Simulation summary

revTPSS predicts that magnesium oxide has a volume of 9 Å3/atom. In the lab, it shows a volume of 9.34 Å³/atom (300 K, diffraction).
GGA-PBE gives cubic BAs (F-43m) a volume of 14 Å3/atom. Measurements on it find a volume of 13.63 Å³/atom (diffraction).
rev-vdW-DF2 gives CsErZnSe3 (Cmcm, #63) a volume of 29 Å3/atom. Measurements on it find a volume of 29.45 Å³/atom (153 K, diffraction).
vdW-DF3-opt2 gives Ba2BiInS5 (Cmc21, #36) a volume of 27 Å3/atom. In experiments on Ba2BiInS5 (Cmc21), the volume is 27.36 Å³/atom (293 K, diffraction).
r²SCAN0 predicts that 1T-chromium ditelluride has a volume of 27 Å3/atom.
PBE0 gives dhcp lanthanum (P63/mmc, #194) a volume of 39 Å3/atom. Experiment gives La (P63/mmc) a volume of 37.42 Å³/atom (diffraction).
rev-vdW-DF2 predicts that Ce7Ni3 (P63mc, #186) has a volume of 23 Å3/atom.
PBE0 predicts that Na2CdSnS4 (C2, #5) has a volume of 27 Å3/atom.
B3LYP gives xenotime terbium phosphate a volume of 12 Å3/atom. As measured, it has a volume of 12.13 Å³/atom (diffraction).
r²SCAN+rVV10 predicts that hcp thallium has a volume of 29 Å3/atom. Experimentally, Tl (P63/mmc) has a volume of 28.04 Å³/atom (5 K, diffraction).
GGA-PBEsol predicts that RbCuZrS3 (Cmcm, #63) has a volume of 22 Å3/atom.
B3LYP gives GdNi (Cmcm, #63) a volume of 21 Å3/atom. In experiments on it, the volume is 20.66 Å³/atom (diffraction).
HSEsol predicts that beta-lithium gallate has a volume of 11 Å3/atom. In the lab, it shows a volume of 10.75 Å³/atom (diffraction).
revPBE predicts that LuNiC2 (Amm2, #38) has a volume of 12 Å3/atom.
rVV10 predicts that uranium nitride (Fm-3m, #225) has a volume of 15 Å3/atom. As measured, it has a volume of 14.62 Å³/atom (diffraction).
revTPSS predicts that beryllium hexaaluminate (P21/c, #14) has a volume of 9 Å3/atom.
B3LYP predicts that α-bismuth triborate (remark: it relaxed far from the starting structure) has a volume of 12 Å3/atom. Measurements on BiB3O6 (C2) find a volume of 11.13 Å³/atom (diffraction).
PBE+D3 predicts that GdAs (Fm-3m) has a volume of 25 Å3/atom. In experiments on it, the volume is 25.08 Å³/atom (diffraction).
r²SCAN gives Heusler Pd2ZrAl a volume of 17 Å3/atom.
SCAN gives weissbergite (thallium antimony sulfide) a volume of 28 Å3/atom. When it is measured, the volume is 26.66 Å³/atom (diffraction).
BLYP gives TbFeO3 (Pnma) a volume of 12 Å3/atom. When it is measured, the volume is 11.39 Å³/atom (diffraction).
revPBE+D3 predicts that dicalcium ferrite (Pnma, #62) has a volume of 12 Å3/atom. Measurements on Ca2Fe2O5 (Pnma) find a volume of 12.38 Å³/atom (diffraction).
vdW-DF2 predicts that KAsSe2 (Cc, #9) has a volume of 34 Å3/atom. In experiments on KAsSe2 (P1), the volume is 30.79 Å³/atom (diffraction).
r²SCANh predicts that zincblende aluminum nitride has a volume of 10 Å3/atom. Measurements on AlN (P63mc) find a volume of 10.43 Å³/atom (diffraction).
AM05 gives BaIn2O4 (P21/c, #14) a volume of 15 Å3/atom. Measurements on it find a volume of 14.68 Å³/atom (diffraction).
HSE06+D3 gives chalcopyrite-type zinc tin antimonide a volume of 30 Å3/atom.
HSE predicts that CsInCl3 (I4/m, #87) has a volume of 33 Å3/atom.
HSEsol predicts that chromium tribromide (R-3, #148) has a volume of 28 Å3/atom. In the lab, it shows a volume of 25.74 Å³/atom (diffraction).
r²SCAN0 predicts that Heusler Ni2TiGa has a volume of 12 Å3/atom. Experimentally, Ni2TiGa (Fm-3m) has a volume of 12.71 Å³/atom (diffraction).
OFR2 gives gamma-silicon nitride (Fd-3m, #227) a volume of 8 Å3/atom. In the lab, Si3N4 (P63/m) shows a volume of 10.39 Å³/atom (150 K, diffraction).
BLYP gives europium (Im-3m, #229) a volume of 44 Å3/atom.
vdW-DF3-opt2 gives Cs3Nb2AsSe11 (Cc, #9) a volume of 31 Å3/atom. As measured, it has a volume of 31.08 Å³/atom (diffraction).